DFT results

| Formula | Space group | System | Method | Remark | Result | experiment |
|---|---|---|---|---|---|---|
| monoclinic BiRh2AsTe2 | P21 | - | r2SCAN+rVV10 | - | net spin moment 0.00 μB/atom | - |
| tetragonal ordered BeSe0.8S0.2 | P-4m2 | - | r2SCAN+rVV10 | - | V/N 16.5 A^3/atom | - |
| rock-salt LaTe | - | - | GGA-PBEsol | - | bulk modulus 62 GPa | bulk modulus 60.6 GPa |
| orthorhombic CaLaNiN2 | Pnma | - | r²SCAN | the magnetic order is undecided | site magnetic moment (max.) 0.68 Bohr magnetons; magnetisation μ_0M 0.00 T; abs(P(E_F)) 0.00 %; ferromagnetic stabilization energy relative to the lowest competing magnetic order -2 meV per magnetic atom | - |
| hexagonal Zr5Al3N | P63/mcm | - | r²SCAN | - | V/N 18.4 A^3/atom | - |
| orthorhombic CdGa2GeN4 | Pmn21 | temperature: 300 | r2SCAN+rVV10 | - | lattice thermal conductivity along the c axis at 300 K (BTE, r2SCAN) 49.21 W m⁻¹ K⁻¹ | - |
| tetragonal Ta3Tc | P4/mmm | - | r²SCAN | - | enthalpy of formation -0.32 eV per atom | - |
| orthorhombic NbW3 | Immm | - | r²SCAN | - | shear elastic modulus 128 GPa; Young's modulus of elasticity 332 GPa | - |
| rhombohedral SrSn3S4 | R3 | - | r2SCANh | - | V/N 27.5 A^3/atom | - |
| tetragonal ZnGa2ZrN4 | I-42m | - | r²SCAN | - | net spin moment 0.00 μB/atom | - |
| Y2Si2O7 | Fd-3m | - | DD-r2SCANH with spin-orbit coupling | - | computed band gap E_g 8.00 eV | - |
| rhombohedral Ca2Rh3Sb | R-3m | (10-11) facet | r²SCAN | - | workfunction 2.64 eV | - |